Computed values

At the r²SCAN level, yttrium orthoaluminate (YAlO₃) (R3̄c, rhombohedral) shows an average volume per atom of 10.1 Å³ per atom. Measurements on YAlO3 (P63/mmc) find a volume of 12.34 Å³/atom (diffraction).

At the PBE level, Ni₄Pt₃IrSi₈ (Pm, monoclinic) (+1.6% [100] uniaxial strain) shows an electronic DOS in a window of about ±0.4 eV centered on the Fermi energy of 0.281 states/eV per atom.

According to r²SCAN, HgZn₃S₂Se₂ (Cm, monoclinic) has an E_f of -0.70 eV per atom.

At the SevenNet-l3i5 (machine-learned potential) level, Ni₂RuSi₆ (I4/mmm, tetragonal) shows an isotropic shear modulus μ (Hill approximation) of 26.28 GPa, a Hill-averaged Young's modulus of 75.02 GPa, a second-order elastic constant C11 of 202.3 GPa, a second-order elastic constant C12 of 137.5 GPa, a second-order elastic constant C13 of 170.4 GPa and a second-order elastic constant C33 of 205.5 GPa.

According to HSE06@PBE, tetragonal yttrium phosphate has a calculated lowest direct bandgap of 7.856 eV. In the lab, YPO4 (I41/amd) shows an optical gap of 8.55 eV (powder, 7 K, exciton peak in VUV luminescence excitation spectrum).

According to PBE, WHfO₄ (P2₁, monoclinic) ((001)-plane biaxial strain: -1.5%) has an average volume per atom of 11.0 Å³ per atom.

At the PBE level, PbSi₂N₄ (I4̄2d, tetragonal) shows an isotropic shear modulus μ (Hill approximation) of 80.64 GPa, a Hill-averaged Young's modulus of 208.8 GPa, a second-order elastic constant C11 of 278.8 GPa, a second-order elastic constant C12 of 124.2 GPa and a second-order elastic constant C13 of 142.6 GPa.

At the r2SCAN+D3(BJ) level, WSe3 (P4/ncc) (-1% biaxial strain in the (001) plane) shows a hole effective mass mh* harmonically averaged over directions of 1.284 m₀, a strain-induced change in total energy of 2.757 meV atom⁻¹ and a mean in-plane stress σ∥ (positive = tensile) of -1.520 GPa.

At the PBEsol level, SbTaO4 (Cmmm) shows an effective mass of electrons of 0.41 m₀.

At the MACE-MPA-0 (machine-learned potential) level, SnSi₄C (Cm, monoclinic) shows an isotropic shear modulus μ (Hill approximation) of 25.34 GPa and a Hill-averaged Young's modulus of 67.90 GPa.

According to MACE-MPA-0 (machine-learned potential), NiFe₅ (P3̄m1, trigonal) has a second-order elastic constant C11 of 179.8 GPa, a second-order elastic constant C12 of 62.02 GPa, a second-order elastic constant C13 of 37.19 GPa, a second-order elastic constant C33 of 231.3 GPa and a second-order elastic constant C44 of 25.63 GPa.

At the revTPSS level, HgPbSeTe (R3m, rhombohedral) (remark: doubtful: it includes the strain energy of another functional's geometry) shows an E_f of -0.17 eV per atom.